Calculated properties

SrPbLaTaO6 [Cm, No. 8] by DFT-r2SCAN (remark: without LO-TO splitting) → highest optical phonon frequency at Γ 771 1/cm
AlB2-type calcium disilicide, at 2.5 GPa by DFT-r2SCAN (remark: without LO-TO splitting) → highest optical phonon frequency at Γ 454 1/cm [lab value: CaSi2 (layered Zintl phase, R-3m) at ambient pressure: highest zone-centre phonon = 415 cm⁻¹ (powder, Raman spectroscopy)]